- VNb₃O₁₀ (No. 14): r²SCAN mean atomic volume 11.7 Å³/atom
- Tl3Sc5O12 (P1): r²SCAN mean atomic volume 13.0 Å³/atom
- AlPt₉Co₄Fe₂ (No. 123): r²SCAN mean atomic volume 13.9 Å³/atom
- Al₃Cu₃Ni₂ (No. 166): r²SCAN mean atomic volume 11.9 Å³/atom
- cesium-I: r2SCAN+rVV10 mean atomic volume 117.1 Å³/atom [experiment: volume = 110.45 Å³/atom (5 K, diffraction)]
- Ir₂CdSe₄ (No. 227): r2SCAN+rVV10 mean atomic volume 21.8 Å³/atom
- Sn₃HfO₈ (No. 65): r²SCAN mean atomic volume 12.2 Å³/atom
- Sn₃TlHf₃₅GeC₂₈Sb₁₀ (No. 143): r²SCAN mean atomic volume 16.8 Å³/atom
- Bi₄Ni (No. 125): r2SCAN+rVV10 mean atomic volume 26.8 Å³/atom
- Ta₄Se₉ (No. 156), without spin polarization: r2SCAN+D4 mean atomic volume 25.6 Å³/atom
- Ni₂Cs₂C₆O₁₅ (No. 167): r2SCAN+U mean atomic volume 14.4 Å³/atom
- In₃Se₄S (No. 8): r2SCAN+rVV10 mean atomic volume 26.9 Å³/atom